DFT-PBE run on zinc-blende InSb finished: calculated Vickers hardness (empirical relation) = 3.054 GPa, longitudinal acoustic velocity (polycrystalline average) = 3.493 km/s, transverse wave speed cT in a polycrystalline solid = 1.951 km/s, Debye temperature ΘD from the average sound velocity = 194.1 K; vs experiment: Vickers hardness 2.2 GPa (sphalerite, 50 g load), longitudinal speed of sound 3.59 km/s (293 K), transverse speed of sound 1.91 km/s (293 K), Debye temperature 205 K (zincblende, from elastic constants, referred to 0 K)
Tersoff (force field) run on Si-I finished: calculated Vickers hardness (empirical relation) = 8.626 GPa, longitudinal acoustic velocity (polycrystalline average) = 8.673 km/s, transverse wave speed cT in a polycrystalline solid = 4.950 km/s, Debye temperature ΘD from the average sound velocity = 603.3 K; vs experiment: Knoop hardness 1150 kgf/mm², or 11.28 GPa (diamond, 300 K), longitudinal speed of sound 8.95 km/s (298 K, isotropic average from elastic moduli), transverse speed of sound 5.84 km/s (approximate, anisotropic), Debye temperature 645 K (cubic, single crystal)
GFN1-xTB (tight binding) run on luzonite Ga3AlAs4 finished: calculated Vickers hardness (empirical relation) = 3.754 GPa, longitudinal acoustic velocity (polycrystalline average) = 4.140 km/s, transverse wave speed cT in a polycrystalline solid = 2.286 km/s, Debye temperature ΘD from the average sound velocity = 265.2 K
PBE+D3(BJ) run on zinc-blende GaSb [F-43m] finished: calculated Vickers hardness (empirical relation) = 4.479 GPa, longitudinal acoustic velocity (polycrystalline average) = 4.024 km/s, transverse wave speed cT in a polycrystalline solid = 2.320 km/s, Debye temperature ΘD from the average sound velocity = 250.1 K; vs experiment: Knoop hardness 4.41 GPa, longitudinal speed of sound 4.26 km/s (298 K), transverse speed of sound 2.52 km/s, Debye temperature 266 K (zincblende, 300 K)
rev-vdW-DF2 run on diamond-cubic Ge [Fd-3m] finished: calculated Vickers hardness (empirical relation) = 6.046 GPa, longitudinal acoustic velocity (polycrystalline average) = 4.742 km/s, transverse wave speed cT in a polycrystalline solid = 2.819 km/s, Debye temperature ΘD from the average sound velocity = 322.4 K; vs experiment: microindentation hardness 800 kgf/mm² (single crystal), longitudinal speed of sound 5400 m/s (low frequency), transverse speed of sound 3.1 km/s (293 K), Debye temperature 360 K (3-layer polytype, calorimetric, fitted where Cm = half of 3R)
PET-OMAD-S (machine-learned potential) run on InAs [Pa-3] finished: calculated Vickers hardness (empirical relation) = 3.829 GPa, longitudinal acoustic velocity (polycrystalline average) = 3.749 km/s, transverse wave speed cT in a polycrystalline solid = 2.032 km/s, Debye temperature ΘD from the average sound velocity = 228.9 K; vs experiment: InAs (F-43m): longitudinal speed of sound 4.35 km/s, transverse speed of sound 2.35 km/s, Debye temperature 248 K; InAs (sphalerite, F-43m): microindentation hardness 330 kgf/mm²
PET-OMat-S+D3(BJ) (machine-learned potential) run on zinc-blende GaP [F-43m] finished: calculated Vickers hardness (empirical relation) = 7.732 GPa, longitudinal acoustic velocity (polycrystalline average) = 6.024 km/s, transverse wave speed cT in a polycrystalline solid = 3.515 km/s, Debye temperature ΘD from the average sound velocity = 426.4 K; vs experiment: Knoop hardness 9.45 GPa (25 g load, varies by ±1550 MPa with indenter orientation), longitudinal speed of sound 6.32 km/s (298 K), transverse speed of sound 3.75 km/s, Debye temperature 445 K (zincblende)
DFT (LDA) run on Ge5C3 [P-43m] finished: calculated Vickers hardness (empirical relation) = 14.94 GPa, longitudinal acoustic velocity (polycrystalline average) = 6.873 km/s, transverse wave speed cT in a polycrystalline solid = 4.127 km/s, Debye temperature ΘD from the average sound velocity = 560.5 K
RPBE run on In4AsN3 [P-43m] finished: calculated Vickers hardness (empirical relation) = 5.420 GPa, longitudinal acoustic velocity (polycrystalline average) = 4.653 km/s, transverse wave speed cT in a polycrystalline solid = 2.447 km/s, Debye temperature ΘD from the average sound velocity = 300.4 K
PET-MAD-S 1.6 (machine-learned potential) run on InB3N4 [P-43m] finished: calculated Vickers hardness (empirical relation) = 19.81 GPa, longitudinal acoustic velocity (polycrystalline average) = 9.397 km/s, transverse wave speed cT in a polycrystalline solid = 5.002 km/s, Debye temperature ΘD from the average sound velocity = 830.3 K
DFT-PBEsol run on InB3P4 [P-43m] (remark: doubtful) finished: calculated Vickers hardness (empirical relation) = 10.76 GPa, longitudinal acoustic velocity (polycrystalline average) = 7.561 km/s, transverse wave speed cT in a polycrystalline solid = 4.300 km/s, Debye temperature ΘD from the average sound velocity = 582.2 K
PET-MAD-S 1.6+D3(BJ) (machine-learned potential) run on 3C-SiC [F-43m] finished: calculated Vickers hardness (empirical relation) = 26.30 GPa, longitudinal acoustic velocity (polycrystalline average) = 11.63 km/s, transverse wave speed cT in a polycrystalline solid = 7.318 km/s, Debye temperature ΘD from the average sound velocity = 1105 K; vs experiment: microindentation hardness 2500 kgf/mm² (β, cubic), longitudinal speed of sound 11.2 km/s (cubic), Debye temperature 1200 K (3C); SiC (phase not stated): transverse speed of sound 7.8 km/s (ceramic, armour-grade tile, density 3.154 g/cm3, ultrasonic)